First-principles data

According to v2-sregTM, InGa2AsSb2 (P3m1) (-3.6% biaxial strain in the (0001) plane, other dimensions held) has a theoretical bandgap of 0.00 eV.
According to DFT-HSE06, CdAl2SeTe3 (P1, No. 1) has a theoretical bandgap of 2.50 eV.
At the DFT-HSE06 level, CuYTe2 (R3m, No. 160) (in the CuInTe2 lattice) shows a theoretical bandgap of 0.90 eV. In experiments on unstrained CuYTe2 (low-temperature trigonal, P-3m1), the band gap is 0.6 eV (ceramic).
According to LDA (VWN), rocksalt zinc(II) oxide has a theoretical bandgap of 0.93 eV. Experimentally, ZnO (phase not stated) has a band gap of 3.35 eV (bulk, listed as optical band gap).
At the HSE03 level, MoAu (Pmmn, No. 59) (in the TaAu lattice) shows a theoretical bandgap of 0.00 eV.
At the DFT-HSE06 level, CuGaSeTe (I212121, No. 24) shows a theoretical bandgap of 1.22 eV. In the lab, CuGaSeTe (I-42d) shows a band gap of 1.4 eV (film, optical transmittance and reflectance).
According to PBEsol+D3(BJ), chalcopyrite AgTlSe2 has a theoretical bandgap of 0.00 eV. As measured, AgTlSe2 (phase not stated) has a band gap of 0.72 eV.
At the DFT-PBEsol level, geikielite (magnesium metatitanate) shows a theoretical bandgap of 3.59 eV. In the lab, it shows a band gap of 3.7 eV (geikielite).
According to TM, ordered InAl0.5Ga0.5Se3 (P1, No. 1) (external pressure of 6 GPa) has a theoretical bandgap of 1.34 eV.
According to HSE12s, ZrCuAg2 (I-4m2, No. 119) (in the ZrAuAg2 lattice) has a theoretical bandgap of 0.00 eV.
At the DFT-r2SCAN level, IrPdGe (P-62m) shows a theoretical bandgap of 0.00 eV.
At the r2SCAN-L level, CuAl3 (P4/nmm, No. 129) shows a theoretical bandgap of 0.00 eV.
At the DD-r2SCANH level, zincblende zinc(II) sulfide shows a theoretical bandgap of 3.95 eV. Measurements on ZnS (F-43m) find a band gap of 3.7 eV (295 K, optical transmission).
According to DFT (LDA), Y3BiO2S4 (Cm, No. 8) has a theoretical bandgap of 1.46 eV.
At the M05-2X level, Zn6Te5S (Cm, No. 8) (under biaxial strain of +1% in the (001) plane) shows a theoretical bandgap of 4.18 eV.
At the DFT-HSE06 level, Co2NiGe2 (R3m, No. 160) shows a theoretical bandgap of 0.00 eV.